Simulation summary

Task: estimate the r2SCAN+D4 result for CuZnAs [P63mc] (remark: doubtful: it includes the strain energy of another functional's geometry).
Answer: E_form -0.09 eV/atom

Task: estimate the PET-MAD-S 1.6+D3(BJ) (machine-learned potential) result for monoclinic YClBr2 [C2/m, #12] ((001) plane strained biaxially by +2.25%).
Answer: volume 35.1 Å^3/atom

Task: estimate the DFT (PBEsol) result for gold (uniaxially strained by +3% along [001]).
Answer: ρ_ab (phonon-limited, 300 K) 2.439 micro-ohm cm, phonon resistivity ρ_ph parallel to c at room temperature 2.515 micro-ohm cm, electron-phonon coupling parameter 0.173 and electronic MFP λ_e (T = 300 K) 35.41 nm
When unstrained Au (Fm-3m) is measured, the electron–phonon coupling constant is 0.13 (femtosecond pump-probe reflectivity). When unstrained Au (fcc, Fm-3m) is measured, the resistivity is 2.2 μΩ cm (300 K) and the resistivity is 2.4 μΩ cm (293 K).

Task: estimate the LDA+U result for zinc monoselenide.
Answer: mean electronic dielectric constant ε_∞ 6.967, n_∞ (orientational average) 2.639 and birefringence (n_e − n_o) 0.000
When it is measured, the electronic permittivity is 5.9 and the refractive index is 2.6 (cubic, single crystal, at 633 nm).